According to PET-OMat-S (machine-learned potential), CoFe (space group #221) (-1% uniaxial strain along [111]) has a volume of 11.4 Å³/atom. In the lab, unstrained CoFe (Pm-3m) shows a volume of 11.66 Å³/atom (diffraction).
According to SCAN, AlN₂Y (space group #166) has a volume of 11.4 Å³/atom.
At the SevenNet-0 (machine-learned potential) level, HgPb₄Rh (space group #97) shows a volume of 26.1 Å³/atom.
According to PET-OMat-S (machine-learned potential), IrSi₂Zr (space group #31) has a formation energy of -0.73 eV/atom.
At the GFN1-xTB (tight binding) level, SnSi4Ge5 (space group I-4) (-1.6% uniaxial strain along [001]) (remark: doubtful: the gap is so narrow that the bands may be inverted) shows a mean electron effective mass of 0.33 m_e.
At the revPBE+D3(BJ) level, wurtzite aluminum antimonide (-1.5% uniaxial strain along [0001]) shows a volume of 28.2 Å³/atom. In experiments on unstrained AlSb (F-43m), the volume is 28.86 Å³/atom (diffraction).
At the MACE-MPA-0 (machine-learned potential) level, B₂Ga₂PSb₃ (space group #160) shows a shear modulus (Hill average) of 30.36 GPa, a Young's modulus (Hill average) of 79.66 GPa, an elastic constant C11 of 108.4 GPa, an elastic constant C12 of 40.61 GPa, an elastic constant C13 of 53.81 GPa and an elastic constant C33 of 126.9 GPa.
At the PBE level, a free-standing 2D crystal of Pt₃S₂Se₆Sn shows an electron affinity of 4.53 eV.
According to PBE, AgMgScTl (space group #216) has a volume of 21.1 Å³/atom.
According to PBE, a free-standing 2D crystal of Hf₄S₇Se has a mean electron effective mass of 0.40 m_e.
According to EAM (force field), hcp Ru (space group P63/mmc) (at 4 GPa) (remark: without LO-TO splitting) has a highest zone-center phonon frequency of 313 cm-1.
At the PBEsol level, orthorhombic calcium titanate (space group #62) (+2% biaxial strain in the (001) plane) shows a calculated band gap of 2.28 eV. In the lab, unstrained CaTiO3 (orthorhombic, Pnma) shows a band gap of 3.6 eV.
According to PBEsol, IrNi3Si8 (space group P4/mmm) has a formation energy of -0.50 eV/atom.
According to PBE, Au₂P₂Pb (space group #63) (-1.5% biaxial strain in the (010) plane) has a density of states within about 0.2 eV of the Fermi level of 0.328 states/eV per atom, an energy relative to the unstrained cell of 5.288 meV/atom and a mean in-plane stress, positive in tension of -2.718 GPa.
According to rev-vdW-DF2, AgCu2Al (space group F-43m) has a formation energy of -0.06 eV/atom.
At the r²SCAN level, GaIn₂SeTe₂ (space group #71) (+1.5% uniaxial strain along [010]) shows a volume of 27.3 Å³/atom.
At the AM05 level, BaSrHfNbO6 (space group P42/mmc) shows a calculated band gap of 0.00 eV.
According to LDA, Mg₂O₃Zn (space group #164) (+1.6% uniaxial strain along [1-100]) (remark: doubtful) has a hole mass (harmonic mean over directions) of 1.157 m_e.
At the r²SCAN level, Na₂NbS₆Ta (space group #83) (at 6 GPa) shows a density of states within about 0.2 eV of the Fermi level of 0.147 states/eV per atom.
At the PBE level, PZT 50/50 (space group #38) (-1% uniaxial strain along [010]) shows a volume of 14.5 Å³/atom.
According to vdW-DF, CoFe₆Ni (space group #38) (+1% biaxial strain in the (001) plane) has a density of states within about 0.2 eV of the Fermi level of 0.916 states/eV per atom, a spin polarisation near the Fermi level of -44.79 % and a largest spin moment on one atom of 2.561 μB.
At the PET-OMAD-S (machine-learned potential) level, TaNbW2 (space group F-43m) (at 3 GPa) shows a volume of 16.3 Å³/atom.
According to HSE06@PBE, monoclinic zirconia (-3% biaxial strain in the (001) plane) has a calculated smallest direct gap of 5.965 eV. Measurements on unstrained ZrO2 (monoclinic, P21/c) find a smallest direct gap of 5.3 eV (electron energy loss spectroscopy).
At the HSE03 level, Cl₂ErP₂Ta (space group #166) (at 6 GPa) shows a largest spin moment on one atom of 2.496 μB.
At the r²SCAN+rVV10 level, cubic barium chloride shows a calculated smallest direct gap of 5.934 eV.
According to LDA, t-hafnium oxide (+1.5% biaxial strain in the (001) plane) has a lowest optical phonon at the zone centre (negative if imaginary) of 77.43 cm⁻¹ and a mean electronic relative permittivity of 5.181. Experimentally, unstrained HfO2 (phase not stated) has an electronic permittivity of 4 (from refractive index squared).
At the r²SCAN level, MoN₂Nb (space group #187) (at 5 GPa) shows a lattice constant a of 2.900 Å, a lattice constant c of 11.27 Å, a density of 8.777 g/cm³, a mean distance to the nearest neighbour of 2.182 Å, a shortest distance from Mo to its first shell of neighbours of 2.165 Å and a longest distance from Mo to its first shell of neighbours of 2.168 Å.
According to PET-MAD-S 1.6+D3(BJ) (machine-learned potential), Se₄SnTi (space group #156) (+2% biaxial strain in the (0001) plane) has a volume of 24.9 Å³/atom.
At the LDA level, Ge₄SSeTe₂ (space group #6) (+2.25% shear strain between [100] and [010]) shows a calculated band gap of 0.28 eV.
According to PBE, a free-standing 2D crystal of SbScSe₂Te (remark: doubtful) has an electron affinity of 3.86 eV.
According to r²SCAN, IrLa₂MnO₆ (space group #14) has a largest spin moment on one atom of 4.240 μB.
According to PBE, N₃NbTa₂ (space group #174) (+2% biaxial strain in the (10-10) plane) (remark: doubtful: the average over energy may be far from the value at the Fermi level itself, and can even change the other way) has a density of states within about 0.2 eV of the Fermi level of 0.114 states/eV per atom.